DFT results

WAsI [P-6m2], pressure: 1 GPa
functional: PBE+D3(BJ)
length of lattice vector a: 3.340 angstrom
c-axis length: 12.67 angstrom
ρ_calc: 10.46 g/cc
average nearest-neighbor distance: 2.669 angstrom
minimum first-shell distance around W: 2.548 angstrom
maximum distance from W to its first-shell neighbors: 2.791 angstrom

ordered Sn0.5Si0.5O2 [Cmmm]
functional: PBEsol
length of lattice vector a: 6.273 angstrom
lattice parameter b: 6.435 angstrom
c-axis length: 2.954 angstrom
ρ_calc: 5.871 g/cc
average nearest-neighbor distance: 1.838 angstrom

GaAu5 [R32]
functional: PBEsol
length of lattice vector a: 4.995 angstrom
c-axis length: 14.02 angstrom
ρ_calc: 17.34 g/cc
average nearest-neighbor distance: 2.859 angstrom
minimum first-shell distance around Ga: 2.867 angstrom
maximum distance from Ga to its first-shell neighbors: 2.884 angstrom

Ta2HfGe6 [C222], under biaxial strain of -2% in the (100) plane
functional: r2SCAN
length of lattice vector a: 5.058 angstrom
lattice parameter b: 8.468 angstrom
c-axis length: 6.695 angstrom
ρ_calc: 11.30 g/cc
average nearest-neighbor distance: 2.633 angstrom
minimum first-shell distance around Hf: 2.688 angstrom

In3Al2GaP3As3 [Cm]
functional: PBEsol
length of lattice vector a: 7.078 angstrom
lattice parameter b: 12.26 angstrom
c-axis length: 7.065 angstrom
ρ_calc: 4.516 g/cc
average nearest-neighbor distance: 2.428 angstrom
cell angle beta (conventional cell): 109.5 °

MoW2Nb2 [Cm], under biaxial strain of -1.5% in the (001) plane
functional: r2SCAN
length of lattice vector a: 12.99 angstrom
lattice parameter b: 4.486 angstrom
c-axis length: 2.838 angstrom
ρ_calc: 13.16 g/cc
average nearest-neighbor distance: 2.722 angstrom
minimum first-shell distance around W: 2.725 angstrom

ZrTi3O8 [C222]
functional: PBEsol
length of lattice vector a: 5.405 angstrom
lattice parameter b: 9.893 angstrom
c-axis length: 5.414 angstrom
ρ_calc: 4.162 g/cc
average nearest-neighbor distance: 1.939 angstrom
minimum first-shell distance around O: 1.908 angstrom

ordered ZnS0.5Se0.5 [P3m1], -0.75% [11-20] uniaxial strain
functional: PBE
length of lattice vector a: 3.949 angstrom
c-axis length: 6.493 angstrom
ρ_calc: 4.602 g/cc
average nearest-neighbor distance: 2.389 angstrom
minimum first-shell distance around Zn: 2.359 angstrom
maximum distance from Zn to its first-shell neighbors: 2.488 angstrom

MoW2Nb [Pmmm], under biaxial strain of -1% in the (001) plane
functional: PBE
length of lattice vector a: 3.170 angstrom
lattice parameter b: 4.470 angstrom
c-axis length: 4.593 angstrom
ρ_calc: 14.20 g/cc
average nearest-neighbor distance: 2.740 angstrom
minimum first-shell distance around Nb: 2.740 angstrom

Zr4C3N [R-3m], +1.6% biaxial strain in the (10-10) plane
functional: PBE
length of lattice vector a: 3.310 angstrom
c-axis length: 32.94 angstrom
ρ_calc: 6.538 g/cc
average nearest-neighbor distance: 2.321 angstrom
minimum first-shell distance around Zr: 2.299 angstrom
maximum distance from Zr to its first-shell neighbors: 2.415 angstrom

MoTe4Br [P-1], pressure: 4 GPa
functional: r²SCAN+D3(BJ)
length of lattice vector a: 6.719 angstrom
lattice parameter b: 7.482 angstrom
c-axis length: 7.471 angstrom
ρ_calc: 7.033 g/cc
average nearest-neighbor distance: 2.738 angstrom
minimum first-shell distance around Br: 2.910 angstrom

ordered LuTa0.5Nb0.5O4 [Immm], -1.2% [001] uniaxial strain
functional: r2SCAN
length of lattice vector a: 6.422 angstrom
lattice parameter b: 6.848 angstrom
c-axis length: 6.947 angstrom
ρ_calc: 8.173 g/cc
average nearest-neighbor distance: 2.013 angstrom
minimum first-shell distance around Ta: 1.950 angstrom

MgZnO2 [P-6m2]
functional: PBE
length of lattice vector a: 3.507 angstrom
c-axis length: 4.349 angstrom
ρ_calc: 4.363 g/cc
average nearest-neighbor distance: 2.025 angstrom

SnPb2Hg [Cm], pressure: 4.5 GPa
functional: PBEsol
length of lattice vector a: 5.928 angstrom
lattice parameter b: 3.301 angstrom
c-axis length: 10.53 angstrom
ρ_calc: 11.95 g/cc
average nearest-neighbor distance: 3.109 angstrom
minimum first-shell distance around Pb: 3.120 angstrom

Zn3MgB [P6/mmm], pressure: 6 GPa
functional: PBE
length of lattice vector a: 5.244 angstrom
c-axis length: 5.740 angstrom
ρ_calc: 5.619 g/cc
average nearest-neighbor distance: 2.327 angstrom

ZnGa2S2Se2 [C2]
functional: PBEsol
length of lattice vector a: 7.539 angstrom
lattice parameter b: 10.57 angstrom
c-axis length: 5.373 angstrom
ρ_calc: 4.612 g/cc
average nearest-neighbor distance: 2.334 angstrom
cell angle beta (conventional cell): 134.1 °

Ru2PbSrO6 [I-42m]
functional: PBEsol
length of lattice vector a: 5.495 angstrom
c-axis length: 7.940 angstrom
ρ_calc: 8.215 g/cc
average nearest-neighbor distance: 2.090 angstrom
minimum first-shell distance around O: 1.981 angstrom
maximum distance from O to its first-shell neighbors: 1.985 angstrom

Ni3Sn4 [C2/m]
functional: PBEsol
length of lattice vector a: 12.11 angstrom
lattice parameter b: 4.038 angstrom
c-axis length: 5.185 angstrom
ρ_calc: 8.839 g/cc
average nearest-neighbor distance: 2.570 angstrom
cell angle beta (conventional cell): 105.3 °
experiment: a = 12.214, b = 4.06, c = 5.219 Å (diffraction, on the paper's own axes), density 8.64 g/cm³

TiSiC2 [P63mc], -2% biaxial strain in the (0001) plane
functional: PBE
length of lattice vector a: 3.173 angstrom
c-axis length: 10.60 angstrom
ρ_calc: 3.593 g/cc
average nearest-neighbor distance: 1.917 angstrom
minimum first-shell distance around C: 1.890 angstrom
maximum distance from C to its first-shell neighbors: 2.121 angstrom

ordered InTe0.5S0.5 [Ima2], pressure: 1 GPa
functional: PBEsol
length of lattice vector a: 6.702 angstrom
lattice parameter b: 7.993 angstrom
c-axis length: 7.993 angstrom
ρ_calc: 6.040 g/cc
average nearest-neighbor distance: 2.785 angstrom

AgMo4 [Fmmm], -1.5% [010] uniaxial strain
functional: PBE
length of lattice vector a: 3.193 angstrom
lattice parameter b: 4.358 angstrom
c-axis length: 23.10 angstrom
ρ_calc: 10.16 g/cc
average nearest-neighbor distance: 2.701 angstrom
minimum first-shell distance around Mo: 2.701 angstrom

Sc2Cd2O5 [P-3m1], pressure: 4 GPa
functional: rev-vdW-DF2
length of lattice vector a: 3.237 angstrom
c-axis length: 12.28 angstrom
ρ_calc: 5.883 g/cc
average nearest-neighbor distance: 2.184 angstrom
average distance from the Sc site to its 3 nearest neighbors: 2.005 angstrom

Bi2Sb4SeTe8 [Cm], under biaxial strain of +1.5% in the (100) plane
functional: r²SCAN+D3(BJ)
length of lattice vector a: 22.15 angstrom
lattice parameter b: 4.356 angstrom
c-axis length: 11.60 angstrom
ρ_calc: 6.651 g/cc
average nearest-neighbor distance: 2.995 angstrom
minimum first-shell distance around Sb: 2.736 angstrom

RhRu9 [P-6m2], under biaxial strain of +2.4% in the (0001) plane
functional: r2SCAN
length of lattice vector a: 2.772 angstrom
c-axis length: 21.10 angstrom
ρ_calc: 11.98 g/cc
average nearest-neighbor distance: 2.637 angstrom
minimum first-shell distance around Ru: 2.618 angstrom
maximum distance from Ru to its first-shell neighbors: 2.772 angstrom